Task: estimate the HSE06@PBE result for M-yttrium niobate (+2.25% strain applied along the [001] axis).
Answer: calculated band gap 5.6 eV
In the lab, unstrained YNbO4 (C2/c) shows a band gap of 4.1 eV.

Q: What does PBE give for GeHf2O6 (C2, No. 5)?
A: The calculated band gap is 4.1 eV.

Task: estimate the HSE06@PBE result for Zn4Se2STe (Pm, No. 6).
Answer: calculated band gap 1.7 eV

Task: estimate the PBE result for fluorite zirconium dioxide (at 6 GPa).
Answer: calculated band gap 3.4 eV
Experiment gives ZrO2 (cubic, Fm-3m) at ambient pressure a band gap of 5.7 eV.

Q: What does mBJ give for MgCdZn2S4 (P3m1) (+2% biaxial strain in the (0001) plane)?
A: The calculated band gap is 3.2 eV.

Q: What does GW (G₀W₀@PBEsol) give for Pb2SSe (R-3m, No. 166)?
A: The calculated band gap is 0.6 eV.
Measurements on PbS0.5Se0.5 (alloy, Fm-3m) find a band gap of 0.33 eV (300 K).

Q: What does r²SCANh give for Sc2AlN3 (Immm, No. 71) ((001)-plane biaxial strain: -1.5%)?
A: The calculated band gap is 1.4 eV.

Task: estimate the PBE+D3(BJ) result for Cd2HgZnS4 (P3m1, No. 156).
Answer: calculated band gap 0.6 eV